formula; space group; system; experiment; functional; remark; result
second transition state in the aqueous cleavage of the Si-N bond of Si(NH2)2F-NHSiH3 (a cluster model of silicon nitride) by water; -; "2 further explicit waters, in pure water, associative path; at this point: 3 H transfers"; -; B3LYP-D4/C-PCM; -; "Si(central)–N(leaving) bond length 1.750 angstrom; imaginary frequency (absolute value) 780 cm⁻¹"
amorphous InGaZnO_x (In/Ga/Zn molar ratio 1/3/6); -; 21 Ga atoms, sample 1, generated by quenching, no defect introduced; -; r²SCAN; "such values missed their lab check; a learned potential made the glass"; "⁷¹Ga C_Q magnitude averaged over all sites 19.0 MHz; magnitude of the ⁷¹Ga quadrupole coupling constant C_Q averaged over the 18 atoms with 4 O nearest neighbors 19.2 MHz; magnitude of the ⁷¹Ga quadrupole coupling constant C_Q averaged over the 3 atoms with 5 O nearest neighbors 17.6 MHz"
beta-silicon nitride; -; C–P defect pair (C_N–P_Si), charge -1, spin 1/2, on the N site with 3 Si at a mean 1.74 Å, about Cs symmetry, nucleus: P with 1 C at 1.71 Å and 3 N at 1.73 to 1.82 Å, part of the defect and with the most spin; -; DD-PBE0 on HSE06 geometries; "this charge is never the stable one; the isotropic part lacks core polarization"; "isotropic hfcc a(³¹P) 2888 MHz; b(³¹P) (A∥ = a + 2b) 112 MHz"
octafluorocyclobutane adsorbed on Si(100)-(2×1), with one OH and one H on each dimer, and every OH on the same side of the row; -; coverage 0.85 per nm², intact; -; r2SCAN+rVV10; not checked against measurements; E_ads (negative for stable adsorption) -0.39 eV
bare Co(0001); -; "Cl atom (bonded to 3 Co of the surface; one of 2 alike) of the adsorbed product of the step MoCl4* → MoCl3* + Cl* (earlier: MoCl5 dissociates at its bond to Cl), coverage 1.19 per nm²"; -; r2SCAN ΔSCF on r2SCAN+rVV10 geometries; "not checked against measurements; the product may have lower forms"; "ΔBE(Cl 2p3/2) vs. Cl bonded to H in HCl(g) (adsorbate-free surface work function Φ added) -3.84 eV; Cl 2p3/2 XPS shift due to initial-state effects, relative to H-bound Cl in HCl vapor, after adding the work function of the surface without adsorbate 0.56 eV; final-state contribution to the Cl 2p3/2 core-level shift relative to Cl bonded to H in gas-phase HCl, with the work function of the adsorbate-free surface added -4.40 eV"
the reaction C2H5* → CH3* + CH2* on Si-terminated NiSi2(111); -; -; -; RPBE//rev-vdW-DF2; not checked against measurements; reaction energy with each species adsorbed separately 0.55 eV
the gas-phase reaction NbFCl4 → NbCl4 + F; -; -; -; PBE0-D3(BJ); not checked against measurements; "bond-breaking enthalpy at 298 K 428.8 kJ mol⁻¹; ΔS(298 K, 1 bar) for the reaction 146 J/(mol K)"
electron-induced heterolytic dissociation IrF(CO)3 → IrF(CO)2⁻ + CO⁺ in the gas phase; -; -; -; B2GP-PLYP-D3(BJ)//ωB97X-D3(BJ); not checked against measurements; thermodynamic threshold energy at 0 K 13.50 eV
alpha-cristobalite SiO2 (101) surface carrying 4.9 × 10¹⁴ NH2/cm²; -; "band of the N-C stretch of CH3 bonded to N (mixed with the C-C stretch of CH3 bonded to C; the lower in wavenumber of 2 such; one mode per cell) at the reacting site after the step N-H* + Hf(NEtMe)4 → N-Hf(NEtMe)3* + HNEtMe, A_cell = 1.6 nm²"; -; r2SCAN+rVV10; "one of several forms of this termination; the product may have lower forms"; "mean length of the bonds involved in the stretch 1.453 angstrom; k∥ (Cartesian, interatomic, along the bond) 19.5 eV/Å²; relative weight of the specified vibration in the band 26 %"
elementary reaction Si2H6* → SiH3SiH2* + H* on Si-terminated MoSi2(112) (tetragonal phase) at a preadsorbed Si coverage of 16.9 nm⁻²; -; lateral cell area: 1.24 nm²; -; optB88-vdW//rev-vdW-DF2; "the same calculation in rev-vdW-DF2 missed its lab check on clean surfaces' barriers; the layer has a lower arrangement that the search missed; the surface itself rearranges; counts from the reactant's rearranged layer"; energy of the activated complex relative to the reactant in the gas phase -0.18 eV
P21/c monoclinic phase of HfO2 with Sr dopants at 3.12% of cation sites and charge-neutralizing O vacancies at 1.56% of sites; -; lattice-matched to the polar phase's (001) plane under +1% biaxial strain, own minimum-energy orientation, cation disorder from a single Hf31SrO63 SQS; -; HSE06 on r2SCAN+rVV10 geometries; not checked against measurements; "highest occupied state relative to that of the polar Pca2_1 film (anion alignment) -0.03 eV; lowest unoccupied level relative to that of the polar Pca21 film, aligned at the anions 0.20 eV"
monoclinic hafnium oxide; P2_1/c; C–H defect pair (C_O–H_i), O site with Hf coordination number 3 and average bond distance 2.08 Å, supercell moment 0 μB for charge +3, 1 μB for charge +2, metastable atomic arrangement for charge +2; -; r²SCAN; "it has rearranged away from the named sites; one charge is never the lowest (negative U); from an extrapolated curve; such barriers missed their lab check, and real ones can be far lower"; "electron capture barrier Eb (classical, CCD, initial charge state q = +3) 0.00 eV; nonradiative electron capture barrier in the Marcus approximation, charge state +3 before capture 0.01 eV"
Chevrel-phase Mo6YSe8; -; geometry optimized at the r²SCAN level; -; PBEsol + Boltzmann transport with a constant mean free path; "the same calculation in r2SCAN missed its lab check; the mean Hall coefficient's sign depends on the scattering that is assumed; so anisotropic that a polycrystal's value can lie far from the mean"; "Hall carrier density at 295 K from the absolute value of the average Hall coefficient 1.63 ×10²² cm⁻³; carrier Hall mobility normalised to a mean free path of 1 nm at 295 K 0.747 cm²/(V s)"
bcc Ta(110) / bcc Mo(110) junction; -; bottom-up layer order, up to 2.4% applied strain, close-packed rows parallel; -; GGA-PBEsol; "the same calculation in r2SCAN missed its lab check; an idealized interface"; work of adhesion of Mo on Ta 6.17 J/m^2
ruthenium; P6_3/mmc; free-standing 0.86 nm diameter [10-10] nanowire, 20-atom repeat unit; -; r²SCAN; "this method missed its lab check on elements' work functions; magnetic here, unlike the bulk, perhaps spuriously"; WF 4.27 eV
an O vacancy with added H near the interface of amorphous Al2O3 on bixbyite In2O3(001); -; 1.2 Å into the amorphous Al2O3 from interface 1; -; r²SCAN; "one site in one model; one charge is only metastable; the passivant doesn't stay bonded at the defect; includes a wider rearrangement of the stack; its depth differs with its charge; the same calculation in HSE06 missed its lab check"; +3/+1 transition level above the VBM of bixbyite In2O3 2.18 eV
Y(EtCp)3 adsorbed on hydroxylated α-Al2O3(0001), with 15.3 bridging OH per nm²; -; coverage 0.73 per nm², intact; -; HSE06-D3//r2SCAN+rVV10; not checked against measurements; E_ads (negative for stable adsorption) -1.26 eV
hydrogen interstitial in melt-quenched amorphous InGaZnO4 (270 K/ps); -; charge state -1, OH group bound to Ga (1.95 Å) and In (2.29 Å) through O, H···O distance to the next O 2.37 Å; -; r²SCAN; "a learned potential made the glass; this method's wavenumbers just missed their lab check"; "harmonic ν(O-H) 3539 cm⁻¹; d(O–H) 0.974 angstrom; H Bader charge 0.54 e"
clean Si(001)-2×1, strained by +1.5% in its plane; -; neutral C atom on Si's site, lateral cell size 2.44 nm²; -; r2SCAN+rVV10; its k-points omit Γ, so the gap may be too wide; "computed gap of the thin slab with its surface states (with C in the top atomic layer) 0.42 eV; computed gap of the thin slab with its surface states (with C in the second atomic layer) 0.30 eV"
Au3Zr; Pmmn; lattice constants a < c < b; a = 4.802 Å (polycrystal, X-ray Rietveld refinement, on the paper's own axes); r²SCAN; -; "unit cell dimension a 4.840 angstrom; unit-cell edge length b 6.139 angstrom; unit-cell edge length c 4.917 angstrom"
oxygen vacancy (V_O) in the vicinity of the Al2O3/Si(001) interface; -; 1.4 Å into the amorphous Al2O3 from interface 1, the upper (001) face of Si against Al2O3, at a site bonded to 2 Al + 1 Si, Fermi level at the VBM of Si, against O2 molecules; -; HSE; "one site in one model; a nearby site is lower; a lower state of another sort isn't counted; not checked against measurements"; formation energy (q = 0) 5.46 eV
P21/c monoclinic phase of HfO2 with Er dopants at 6.25% of cation sites and charge-neutralizing O vacancies at 1.56% of sites; -; lattice-matched to the polar phase's (111) plane under +2% biaxial strain, own minimum-energy orientation, cation disorder from a single Hf30Er2O63 SQS; -; HSE06 on r2SCAN+rVV10 geometries; "not checked against measurements; 4f levels left out"; computed E_gap (counting any defect levels) 5.3 eV
pristine m-ZrO2(-111); -; ordered monolayer of the thiol C4H10S (R-SH → RS* + H*, R = butyl, H* on a surface anion), packing density 4.51 molecules/nm², 2 per supercell; -; optB88-vdW on rev-vdW-DF2 geometries; "not checked against measurements; protons moved, so the layer isn't quite the equation's product"; energy change per molecule on reaction of the gas with the uncoated surface (negative if energy is released) -1.50 eV
rutile cell of 8 TiO2 formula units in which tin replaces 1 of the titanium atoms; -; stress-free, space group C2/m, the ideal rutile cell's axes a ≤ b, single domain at 0 K and fixed strain; -; GGA-PBEsol; "the same calculation in r2SCAN+rVV10 missed its lab check; undoped rutile TiO2 comes out much too soft"; "lowest eigenvalue of ε(0) 171; intermediate principal component of the diagonalized static dielectric tensor 269; maximum principal static relative permittivity 402"